Simulation summary

Fe2O3·H2O (P2/c)
functional: r2SCAN+U+rVV10
largest atomic moment: 3.92 μB
magnetisation: 0.00 T
lead of parallel spins over the best other order: -244 meV per magnetic atom
measured: FeHO2 (Pnma): ordered moment 4.45 μB (for Fe, at 15 K, by neutron diffraction, on a powder); FeOOH (α, goethite, Pnma): saturation magnetisation 0.0025 T (298 K, approximate, weak ferromagnetism of antiferromagnet)

trigonal NaMnWBr6 (P312, no. 149)
functional: r2SCAN+U
largest atomic moment: 4.60 μB
magnetisation: 0.10 T
lead of parallel spins over the best other order: -7 meV per magnetic atom

F$_{2}$FeO$_{4}$S (P4/n)
functional: r2SCAN+U
largest atomic moment: 3.25 μB
magnetisation: 0.00 T
lead of parallel spins over the best other order: -6.1 meV per magnetic atom

CrVO3 (R3c)
functional: DFT-r2SCAN
remark: the magnetic order is undecided
largest atomic moment: 2.31 μB
magnetisation: 0.24 T
size of the spin polarisation at Fermi level: 100 %
lead of parallel spins over the best other order: -57 meV per magnetic atom

β-C$_{2}$NiO$_{4}$
functional: r2SCAN+U
largest atomic moment: 1.70 μB
magnetisation: 0.00 T
lead of parallel spins over the best other order: -18 meV per magnetic atom

MnNi$_{2}$Sb$_{2}$Sc (I-42d)
functional: DFT-r2SCAN
largest atomic moment: 4.01 μB
magnetisation: 0.44 T
size of the spin polarisation at Fermi level: 59 %
lead of parallel spins over the best other order: 57.9 meV per magnetic atom

CaO$_{6}$Os$_{2}$ (P-31m)
functional: DFT-r2SCAN
largest atomic moment: 1.22 μB
magnetisation: 0.00 T

Cs2MoI6 (Amm2)
functional: r2SCAN+rVV10
largest atomic moment: 2.22 μB
magnetisation: 0.00 T

CaFe$_{2}$P$_{2}$ (I4/mmm)
functional: DFT-r2SCAN
largest atomic moment: 2.21 μB
magnetisation: 0.00 T
size of the spin polarisation at Fermi level: 0.0 %
lead of parallel spins over the best other order: -62 meV per magnetic atom

KVMoF6 (Cm)
functional: r2SCAN+U
largest atomic moment: 2.26 μB
magnetisation: 0.00 T
lead of parallel spins over the best other order: -57 meV per magnetic atom

CuFeK$_{2}$Sb$_{2}$ (P-4m2)
functional: DFT-r2SCAN
largest atomic moment: 3.26 μB
magnetisation: 0.00 T
lead of parallel spins over the best other order: -272.5 meV per magnetic atom

K$_{2}$Mn$_{3}$O$_{9}$V$_{2}$ (P-3m1)
functional: r2SCAN+U
remark: the magnetic order is undecided
largest atomic moment: 3.99 μB
magnetisation: 0.25 T